How well do first-principles methods describe (NH4)2Mg3(HPO4)4·8H2O (P-1)?

Volume. Calculations give 8.28 Å³/atom with r²SCAN+rVV10. Measurements give 8.54 Å³/atom (diffraction).

Density. Calculations give 2.09 g/cm³ with r²SCAN+rVV10. In the lab it is 2.03 g/cm³ (hannayite).